Calculated properties

## D019 MoRh3
DFT-r2SCAN results
volume: 14.0 Å³ per atom
experimental value: volume 14.02 Å³/atom (diffraction)

## Sc3AlN4 (Cmmm), +1.6% biaxial strain in the (001) plane, other dimensions held
DFT-PBEsol results
lowest optical phonon at the zone centre (negative if imaginary): 152.2 cm⁻¹

## R-phase BiFeO3
SevenNet-l3i5 (machine-learned potential) results
volume: 12.9 Å³ per atom
experimental value: volume 12.36 Å³/atom (296 K, diffraction)

## ScNbAs2 (P-6m2)
DFT-PBEsol results
bulk modulus: 124 GPa

## Mg2Cu3O5 (R3m)
DFT-PBE results
volume: 11.9 Å³ per atom

## MnAg (Pm-3m), on the lattice of CdAg
DFT-r2SCAN results
elastic constant C12: 45.04 GPa
elastic constant C44: 47.98 GPa
largest spin moment on one atom: 4.372 μB
Poisson's ratio (Hill average): 0.280

## HfZr3O8 (C222)
HSE06@PBE results
computed band gap: 5.97 eV

## YBiAl2O6 (R32)
DFT-r2SCAN results
computed smallest direct gap: 3.072 eV

## Fe4ZnB4Si (Cmmm), spins ferromagnetic
LAK results
remark: doubtful: it includes the strain energy of another functional's geometry
formation energy: 0.06 eV per atom

## chalcopyrite MgSiP2 (I-42d), biaxially strained by +3% in the (001) plane
GW (G₀W₀@PBE) results
computed band gap: 1.78 eV
experimental value: unstrained MgSiP2 (chalcopyrite, I-42d): band gap 2.34 eV (UV-vis-NIR transmittance)

## In4TeSe2S (P3m1), P3m1 ordered phase, 0% dissimilar pairs
PBE+D3(BJ) results
lattice constant a: 4.070 Å
lattice constant c: 16.81 Å
density: 5.349 g/cm³
mean distance to the nearest neighbour: 2.680 Å

## Hg6Se3TeS2 (P2)
PET-OMat-S (machine-learned potential) results
remark: without LO-TO splitting
highest zone-center phonon frequency: 329 cm⁻¹